According to r²SCAN+D3(BJ), TeBr$_3$ (space group Cm) (remark: doubtful) has a hole mass (harmonic mean over directions) of 2.567 m_e.

According to PBEsol+DMFT, Mn$_2$IrCo$_2$PdGa$_2$ (space group P$\bar{4}$m2) has a largest lasting moment of a d shell in the paramagnet of 3.674 μB and a largest instantaneous moment of a d shell of 3.816 μB.

At the DFT-PBEsol level, Pb$_2$CoTeO$_6$ (space group R$\bar{3}$) (+2.4% uniaxial strain along [0001]) shows a largest spin moment on one atom of 2.537 μB, an energy relative to the unstrained cell of 3.636 meV/atom and a uniaxial stress, positive in tension of 4.001 GPa. When Pb2CoTeO6 (P21/c) is measured, the ordered moment is 2.43 μB (for Co, at 5 K, by neutron diffraction, on a powder).

At the rev-vdW-DF2 level, Ge$_3$As$_2$Sb (space group C2/m) (+3% biaxial strain in the (001) plane) shows a volume of 26.4 Å³ per atom.

According to DFT-PBEsol, PbCrF$_6$ (space group I4/mmm) (on the lattice of PbMoF6) has a magnetic moment of 0.25 μB per atom.

At the DFT-r2SCAN level, Cs$_4$In$_4$As$_3$P (space group P1) shows a formation energy of -0.57 eV per atom.

At the DFT (LDA) level, Ta$_2$NbN$_3$ (space group P$\bar{6}$) (remark: doubtful: it includes the strain energy of another functional's geometry) shows a formation energy of -1.56 eV per atom.

According to r²SCAN+D3(BJ)-ATM, Sc3TiSn2N2 (space group P3m1) has a volume of 16.1 Å³ per atom.

At the PET-OMat-S (machine-learned potential) level, TiIr$_7$ (space group Fm$\bar{3}$m) shows a longitudinal speed of sound in a polycrystal of 5.364 km/s, a transverse speed of sound in a polycrystal of 3.136 km/s and an elastic Debye temperature of 424.2 K.

At the DFT-HSE06 level, ZnTlN3O6 (space group R3) (on the lattice of CdTlN3O6) shows a calculated smallest direct gap of 4.083 eV.

At the MS2 level, MgIn$_2$SnO$_6$ (space group P$\bar{3}$m1) (remark: doubtful: it includes the strain energy of another functional's geometry) shows a formation energy of -1.77 eV per atom.

According to DFT-HSE06, VRh (space group P4/mmm) (+1.12% shear strain between [110] and [001]) has a calculated band gap of 0.00 eV.

At the DFT (LDA) level, Ag3Cu5 (space group P2/m) (remark: doubtful: the k-mesh, or the interpolation on it, may be too coarse) shows a density of states within about 0.2 eV of the Fermi level of 0.296 states/eV per atom.

According to DFT-PBEsol, FeCo (space group R$\bar{3}$m) has an orbital moment of the most magnetic element of 0.064 μB.

At the MACE-MPA-0 (machine-learned potential) level, Y$_5$AsSe$_4$ (space group Immm) (remark: without LO-TO splitting) shows a highest zone-center phonon of 191 cm⁻¹.

According to DFT-PBEsol, Fe$_2$PtPdNi$_4$ (space group Pmm2) has a volume of 11.9 Å³ per atom.

At the DFT-HSE06 level, MgCdSe$_2$ (space group P$\bar{4}$m2) shows an elastic constant C33 of 61.06 GPa, an elastic constant C44 of 24.70 GPa, a Poisson's ratio (Hill average) of 0.348, a longitudinal speed of sound in a polycrystal of 4.051 km/s, a transverse speed of sound in a polycrystal of 1.956 km/s and an elastic Debye temperature of 216.6 K.

At the DFT-PBEsol level, cubic NiO (+0.8% biaxial strain in the (001) plane) (remark: not the ground state) shows a calculated band gap of 0.00 eV. Experiment gives unstrained NiO (rock-salt, Fm-3m) a band gap of 4.0 eV (approximate, gap for the d states).

At the DFT-HSE06 level, V$_7$AlN$_2$ (space group Fm$\bar{3}$m) shows a longitudinal speed of sound in a polycrystal of 7.641 km/s, a transverse speed of sound in a polycrystal of 3.470 km/s and an elastic Debye temperature of 512.5 K.

According to AM05, body-centered tetragonal In (+2% uniaxial strain along [001]) has a reflectance at 589 nm of 88.37 %, a refractive index at 589 nm of 1.129, an extinction coefficient at 589 nm of 5.857, a refractive index at 193 nm of 0.122 and an extinction coefficient at 193 nm of 1.746. As measured, unstrained In (I4/mmm) has a refractive index of 1.03 (at 633 nm).

According to DFT-r2SCAN, ZrIr (space group Pmma) has a density of states within about 0.4 eV of the Fermi level of 0.625 states/eV per atom.

At the PET-OMat-S (machine-learned potential) level, Hf$_5$Pd$_3$ (space group P4/mmm) shows a bulk modulus of 130 GPa.

At the r²SCAN+D3(BJ) level, C$_6$H$_5$NO$_3$ (space group P2$_1$/m) (at 2 GPa) shows a hole mass (harmonic mean over directions) of 1.919 m_e.

According to DFT-HSE06, Pb3Mn5S8 (space group P3m1) (remark: not the ground state) has a magnetic moment of 1.56 μB per atom.